Simulation summary

With PET-OMat-S (machine-learned potential), we obtain for Fe2CoPt5Ni2 (P4mm, no. 99) ((100) biaxial strain, ε = +1%) a V/N of 14 Å3/atom.
With GGA-PBE, we obtain for MoO2 (Fm-3m, no. 225) a magnetic moment per atom of 0.7 μB per atom.
With GGA-PBE, we obtain for CuPt-ordered GaP0.5As0.5 (R3m, no. 160) a V/N of 22 Å3/atom.
With GGA-PBEsol, we obtain for Tl4AsF (R-3m) (+2% uniaxial strain along [11-20]) a computed VBM–CBM gap of 0.0 eV.
Calculations on rock-salt YAs (1.5 GPa) with GGA-PBEsol (remark: without LO-TO splitting) yield a maximum zone-center phonon frequency (no LO-TO splitting) of 198 1/cm.
Calculations on GeCSi6 (Pm, no. 6) ((001) biaxial strain, ε∥ = -4.5%, ε⊥ = 0) with GGA-PBE yield a computed VBM–CBM gap of 0.0 eV.
Calculations on rock-salt RbI with r²SCAN yield a computed lowest direct band-gap energy E_dir of 4.442 eV. Experimentally, it has a band gap of 6.1 eV (rocksalt).
With SevenNet-l3i5+D3(BJ) (machine-learned potential), we obtain for Ga2TeSe (P-6m2) (P-6m2 order with 5% unlike pairs) an ω_max(Γ) of the simulation cell of 266.7 1/cm and an energy relative to the P-6m2 ordering with 30% unlike pairs of -5.660 meV atom⁻¹.